intermetallic Ti$_3$FeRh$_2$ [P4/mmm, #123] was studied in HSE06 hybrid DFT, where its enthalpy of formation equals -0.61 eV atom⁻¹.
Within DFT-LDA, LaCu$_2$AsP [I4mm, #107] is found to have a theoretical band gap of 0.00 eV.
rhombohedral RaSnF6 [R-3] (at 3 GPa) was studied in GGA-PBEsol, where its minimum optical phonon frequency ω$_{min}$ at the Γ point (imaginary modes negative) equals 94.36 1/cm, its direction-averaged optical dielectric constant equals 2.563, its directionally averaged long-wavelength refractive index equals 1.601 and its Δn (n$_e$ − n$_o$) equals 0.033.
calcium copper oxide (Ca$_2$CuO$_3$) [Immm, #71] (+0.5% [001] uniaxial strain) was studied in GGA-PBEsol (remark: without LO-TO splitting), where its highest Γ-point phonon frequency equals 661 1/cm. In the lab, unstrained Ca2CuO3 (Immm) shows a highest zone-centre phonon of 670 cm⁻¹ (powder, FTIR transmission).
Within HSE06 hybrid DFT, intermetallic Ta$_3$NbNi$_2$ [Amm2, #38] is found to have an average volume per atom of 15.3 A^3/atom.
Within GGA-PBEsol, In$_4$AsSb$_3$ [R3m, #160] (in the unit cell of In$_4$PSb$_3$) is found to have a minimum optical phonon frequency ω$_{min}$ at the Γ point (imaginary modes negative) of 26.75 1/cm.
Within SevenNet-0 (machine-learned potential), D019 MoRh3 [P63/mmc] is found to have an average volume per atom of 14.5 A^3/atom. In the lab, MoRh3 (P63/mmc) shows a volume of 14.02 Å³/atom (diffraction).
intermetallic IrPdCuAl [F$\bar{4}$3m, #216] was studied in SOGGA11, where its theoretical band gap equals 0.00 eV.
SiSn [P6$_3$mc, #186] was studied in GFN1-xTB (tight binding), where its average volume per atom equals 27.5 A^3/atom.
CuInSiS$_4$ [I$\bar{4}$, #82] (biaxial ε$_∥$ = -0.5%, (001) plane) was studied in r2SCAN+D4, where its strain energy equals 0.145 meV atom⁻¹ and its mean in-plane stress (negative in compression) equals -0.220 GPa.
Within GGA-PBEsol, Ca2Ag3 [Immm] is found to have a bulk modulus B$_0$ of 53 GPa.
intermetallic TiAgInSn [Pmmm, #47] (in the unit cell of ZrAgInSn) was studied in r2SCAN meta-GGA, where its room-temperature resistivity equals 29.1 micro-ohm cm.